DFT results

With HSE06@PBE, we obtain for CdPbTe2 (R3m, rhombohedral) a calculated band gap of 0.86 eV.

Calculations on a (001)-oriented surface of Bi2Sn2Ni3 (C2/m, monoclinic) (thickness t = 10.4 Å) with PBEsol yield a surface energy of 0.74 J/m2.

With r²SCAN, we obtain for a (110)-oriented surface of VTiCN (P4/mmm, tetragonal) (thickness t = 8.3 Å) a work function of 3.61 eV.

With TPSS, we obtain for FeMoB (P-62m, hexagonal) a net magnetic moment of 0.43 μB/atom.

When CaTe (Fm-3m) is measured, the formation enthalpy is -63 kcal/mol. Calculations on rock salt calcium telluride (Fm-3m, cubic) with LAK (remark: doubtful: it includes the strain energy of another functional's geometry) yield a formation energy of -1.72 eV/atom.

With PBEsol, we obtain for trigonal yttrium oxysulfide a volume of 15.9 Å³/atom.

With LDA, we obtain for a neutral Al interstitial in Al2PAs (R3m) (28-atom cell) (remark: doubtful) a net spin moment of the cell of 0.000 μB and a largest spin moment on one atom of 0.000 μB.

With AM05, we obtain for a neutral Li interstitial in GeSi4 (Cm) (30-atom cell, Si-rich) (remark: doubtful: it includes the strain energy of another functional's geometry) a formation energy of 0.28 eV.

With LAK, we obtain for Si at the Ga position (site 1 of 3) in Al2Ga5Sb7 (Imm2, orthorhombic) (site fraction 1/10) (remark: doubtful: it includes the strain energy of another functional's geometry) a substitution energy of 1.69 eV.

With PBEsol, we obtain for PtRu (P-6m2, hexagonal) a volume of 14.2 Å³/atom.

Experimentally, NaS (P63/mmc) has a = 4.494, c = 10.228 Å (β, Li2O2 type, X-ray diffraction) and a density of 2.05 g/cm³ (β, Li2O2 type). With PBEsol, we obtain for beta-sodium disulfide a lattice constant a of 4.456 Å, a lattice constant c of 10.05 Å, a density of 2.116 g/cm³, a mean distance to the nearest neighbour of 2.516 Å and a shortest distance between two atoms of 2.165 Å.

With PBE, we obtain for Sc at the Ti position (14-fold site) in Cu2Ru4Ta3Ti3 (P-3m1, trigonal) (16.7% Sc doping) a density of states within about 0.4 eV of the Fermi level of 0.593 states/eV per atom.

With SevenNet-0 (machine-learned potential), we obtain for a (010)-oriented surface of RuTiO4 (Cmmm, orthorhombic) (thickness t = 10.0 Å) a surface energy of 0.66 J/m2.

With PBE, we obtain for Bi at the Sn position (next to 4 Hf, 4 Ni and 2 Ti) in Sn2Ni2TiHf (Pmn21, orthorhombic) (site fraction 1/8) a lattice constant a of 4.282 Å, a lattice constant b of 8.549 Å, a lattice constant c of 6.071 Å, a mean distance from the doped site to its 10 nearest neighbours of 2.907 Å and a change in volume per atom of 0.793 %.

Calculations on Cl at the B position (site 1 of 2) in ordered Ta0.5Nb0.5B (Amm2, orthorhombic) (12.5% Cl doping) with r²SCAN yield a density of states within about 0.4 eV of the Fermi level of 0.364 states/eV per atom.

Calculations on RhFeGe (P-62m, hexagonal) with rev-vdW-DF2 yield a density of states within about 0.4 eV of the Fermi level of 0.890 states/eV per atom, a spin polarisation near the Fermi level of -62.81 % and a largest spin moment on one atom of 2.664 μB.

Calculations on a (010)-oriented surface of Zn2HgCdS4 (Cm, monoclinic) (thickness t = 7.9 Å) with PBE yield an electron affinity of 3.72 eV.

Experimentally, CdGa2O4 (Fd-3m) has a band gap of 3.5 eV (powder, diffuse reflectance). Calculations on spinel cadmium gallate (Fd-3m, cubic) with PBE+D3(BJ) yield a calculated widest gap near the Fermi level of 1.773 eV and a calculated gap between filled and empty levels of 1.773 eV.

Calculations on Al3NiRu (I4mm, tetragonal) with PET-OMat-S (machine-learned potential) yield a formation energy of -0.62 eV/atom.

With PBE, we obtain for In at the Pd position (site 4 of 4) in Ga3Pd7 (C2/m, monoclinic) (7.14% In doping) a density of states within about 0.4 eV of the Fermi level of 0.338 states/eV per atom.

Calculations on an atomically thin sheet of Ga3Te2S with revPBE yield an ionization energy of 5.14 eV.

With r²SCAN, we obtain for Sn2Pb3SSe4 (R3m, rhombohedral) a lattice constant a of 4.294 Å, a lattice constant c of 52.66 Å, a density of 7.151 g/cm³, a mean distance to the nearest neighbour of 3.010 Å and a shortest distance between two atoms of 2.920 Å.

With r²SCAN, we obtain for a neutral vacancy on the Ta sublattice (next to 8 W) in WTa2 (P4/mmm, tetragonal) (24-atom supercell) a mean outward shift of the defect site's first shell of neighbours of -0.040 Å and a largest shift of a host atom of 0.041 Å.

With PBEsol, we obtain for a neutral O interstitial in TiRhCu2Al8 (P422) (24-atom cell) a density of states within about 0.4 eV of the Fermi level of 0.422 states/eV per atom.